## (010)-oriented Ge1 N4 Si2 surface [No. 11], film 5.9 angstroms in thickness
PBE0@PBE results
ionization energy: 7.5 eV

## Se3 Zr1 [No. 11], free-standing 2D crystal, 1L
LDA+SOC results
ionization energy: 5.4 eV

## (010)-oriented Cs1 Cu2 O4 Rb1 surface [No. 38], film 5.1 angstroms in thickness
rSCAN results
ionization energy: 3.2 eV

## (11-20)-oriented ordered AlP0.5As0.5 surface [No. 156], film 9.9 angstroms in thickness
GGA-PBEsol results
ionization energy: 5.6 eV

## (100)-oriented In3 P2 Sb1 surface [No. 119], film 8.8 angstroms in thickness
HSEsol results
ionization energy: 5.2 eV

## zabuyelite (Li2CO3) [No. 15], (001) surface plane, film 8.4 angstroms in thickness
optB88-vdW results
ionization energy: 6.5 eV

## orthorhombic GeS [Pnma], sheet, 2 layers
vdW-DF results
ionization energy: 5.1 eV
observed: GeS (orthorhombic layered, Pnma): ionisation energy = 5.74 eV (XPS)

## (11-20)-oriented alpha-NaFeO2 surface [No. 166], film 7.6 angstroms in thickness
r²SCAN results
remark: not the ground state
ionization energy: 3.4 eV

## (11-20)-oriented Ga1 Li1 Te2 surface [No. 160], film 8.7 angstroms in thickness
RPBE results
ionization energy: 5.1 eV

## In1 N1, (110) surface slab, ca. 11 Å thick
HSE06@PBE results
ionization energy: 5.9 eV

## (10-10)-oriented Cl6 Cs5 Rb1 surface [No. 164], film 4.2 angstroms in thickness
GGA-PBEsol results
ionization energy: 4.9 eV

## (110)-oriented Cl1 Cs1 I1 Tl1 surface [No. 99], film 6.8 angstroms in thickness
r2SCAN+D3(BJ) results
ionization energy: 5.2 eV

## β-HfNI, free-standing 2D crystal, 2 layers thick
PBE+D3(BJ) results
ionization energy: 5.0 eV

## WMoTe4 [C2/m], sheet, 2 layers
rev-vdW-DF2 results
ionization energy: 5.0 eV

## Sn4S5Se3 [Pm], sheet, 2 layers
PBE+D3(BJ) results
remark: doubtful
ionization energy: 6.0 eV

## O2 Zr1, (100) surface slab, approx. thickness 8 Å, Se instead of the outermost O
HSE06@PBE results
remark: doubtful: the cells may differ in a second way, such as a distortion that only some of them made, so their differences needn't come from the stated change
ionization energy: 6.9 eV

## (111)-oriented diamond-cubic Ge surface, 6.6 Å slab, dangling bonds saturated with H
GGA-PBEsol results
ionization energy: 4.6 eV

## (0001)-oriented phenacite-type Ge3N4 surface, film 7.8 angstroms in thickness
GGA-PBEsol results
ionization energy: 6.0 eV

## In2AlNP2 [P3m1], (11-20) surface, 3.8 Å film
PBEsol+D3(BJ) results
ionization energy: 5.5 eV

## La1 Na1 O2, (110) surface slab, approx. thickness 8 Å, Dy instead of the outermost La
r²SCAN results
ionization energy: 3.1 eV

## Hf3S4Se2 [C2/m], sheet, 1 layer
PBE+D3(BJ) results
ionization energy: 5.9 eV

## (11-20)-oriented Al2 O3 surface [No. 160], film 4.5 angstroms in thickness
GGA-PBEsol results
ionization energy: 6.4 eV

## Bi1 Sb1 Se1 Te2, neutral antimony antisite on the bismuth site (SbBi) in a sheet, calculated in a cell of 35 atoms
GGA-PBEsol results
remark: doubtful
ionization energy: 4.3 eV

## (001)-oriented Ge2 O6 Ti1 surface [No. 5], film 11.6 angstroms in thickness
GGA-PBEsol results
ionization energy: 8.4 eV